Calculated properties

CaLaMg<sub>4</sub> (Imm2), on the lattice of CaLaIn4 | DFT-HSE06 | calculated E<sub>gap</sub> 0.00 eV
Cu<sub>2</sub>VS<sub>4</sub> (P-42m), +2.4% biaxial strain in the (001) plane | mBEEF | calculated E<sub>gap</sub> 0.00 eV
ordered In<sub>0.5</sub>Ga<sub>0.5</sub>At<sub>3</sub> (C2) | HSE06+D3(BJ) | calculated E<sub>gap</sub> 1.18 eV
ZrPdNiSn (F-43m) | mBEEF | calculated E<sub>gap</sub> 0.00 eV
MgAlAsO (Pca2<sub>1</sub>) | DD-r2SCANH | calculated E<sub>gap</sub> 2.66 eV
MoTe<sub>2</sub> (P-6m2) | DFT-HSE06 | calculated E<sub>gap</sub> 1.45 eV; vs experiment: MoTe2 (P63/mmc): band gap 0.85 eV (ionic gate spectroscopy)
Zr<sub>2</sub>MoAu (P4/mmm), +1.5% shear strain between [100] and [001] | MS-PBEl | calculated E<sub>gap</sub> 0.00 eV
Mo<sub>3</sub>Cu (Cmmm), on the lattice of V3Cu | DFT-PBEsol | calculated E<sub>gap</sub> 0.00 eV
Au2Ga2SeS3 (Cm) | DFT-PBEsol | calculated E<sub>gap</sub> 1.59 eV
Hf<sub>3</sub>Nb<sub>5</sub>Ru<sub>4</sub> (I4/mmm) | DFT-HSE06 | calculated E<sub>gap</sub> 0.00 eV
ordered Ti<sub>0.5</sub>Zr<sub>0.5</sub>S<sub>0.5</sub>Se<sub>1.5</sub> (P1) | HISS | calculated E<sub>gap</sub> 1.06 eV
AlSc<sub>2</sub>Zr (P4/mmm), on the lattice of MgSc2Zr | DFT-HSE06 | calculated E<sub>gap</sub> 0.00 eV
Ba<sub>2</sub>GaO<sub>3</sub>Cl (P4/nmm) | DD-RSH-CAM | calculated E<sub>gap</sub> 4.97 eV
ordered Hf<sub>0.5</sub>Zr<sub>0.5</sub>MoGe (I4mm) | HISS | calculated E<sub>gap</sub> 0.00 eV
SiGeN<sub>2</sub>O (P1) | DFT (LDA) | calculated E<sub>gap</sub> 3.53 eV
Pt<sub>3</sub>Rh (P6<sub>3</sub>/mmc) | DFT-HSE06 | calculated E<sub>gap</sub> 0.00 eV
BaMg2SbBi (P3m1) | DFT-PBEsol | calculated E<sub>gap</sub> 0.74 eV
PH<sub>2</sub>F<sub>3</sub> (Cmcm), at 2 GPa | r2SCAN+D3(BJ) (remark: doubtful: it relaxed to a cell whose proportions differ from the given one's by over 8%) | calculated E<sub>gap</sub> 7.32 eV
ordered Cs<sub>1.5</sub>Rb<sub>0.5</sub>NiO<sub>2</sub> (Amm2) | DFT-r2SCAN | calculated E<sub>gap</sub> 1.92 eV
CaAuP (Cmcm) | DFT (LDA) | calculated E<sub>gap</sub> 0.00 eV
ordered Cs<sub>0.5</sub>Rb<sub>0.5</sub>AgSe (P4mm), on the lattice of CsRbNa2Se2 | DFT (LDA) | calculated E<sub>gap</sub> 0.53 eV
VSe<sub>4</sub> (P4/mcc) | HSEsol | calculated E<sub>gap</sub> 0.00 eV
cubic Hf3N4 (I-43d), -3% uniaxial strain along [110] | DFT-HSE06 | calculated E<sub>gap</sub> 1.87 eV; vs experiment: unstrained Hf3N4 (cubic Th3P4 type, I-43d): band gap 1.8 eV (nearly direct; spectroscopy combined with theory, soft X-ray spectroscopy)
BaMgPd2Zn2 (P-3m1), +1% biaxial strain in the (11-20) plane | DFT (LDA) | calculated E<sub>gap</sub> 0.00 eV
AgInTe<sub>2</sub> (I-42d), +0.75% uniaxial strain along [110] | DD-RSH-CAM | calculated E<sub>gap</sub> 1.08 eV; vs experiment: unstrained AgInTe2 (chalcopyrite, I-42d): band gap 0.95 eV (thermal gap at 0 K)
K2Li3I5 (C2/m) | DFT-HSE06 | calculated E<sub>gap</sub> 4.91 eV
SrRuFeGe2 (F222, no. 22) | DFT-r2SCAN | calculated E<sub>gap</sub> 0.00 eV
MgZrZn6 (P4/mmm) | MS-B86bl | calculated E<sub>gap</sub> 0.00 eV
MgB<sub>2</sub>SeS<sub>3</sub> (Cm), +2.25% biaxial strain in the (100) plane, other dimensions held | DFT-r2SCAN | calculated E<sub>gap</sub> 2.16 eV
ordered Ga<sub>0.5</sub>Al<sub>0.5</sub>N (Pmn2<sub>1</sub>) | PBEsol+D3(BJ) | calculated E<sub>gap</sub> 3.02 eV
BaZn3Si (R3m) | DFT-HSE06 | calculated E<sub>gap</sub> 0.00 eV
ordered InP<sub>0.75</sub>Sb<sub>0.25</sub> (Pmm2) | HISS+SOC | calculated E<sub>gap</sub> 0.94 eV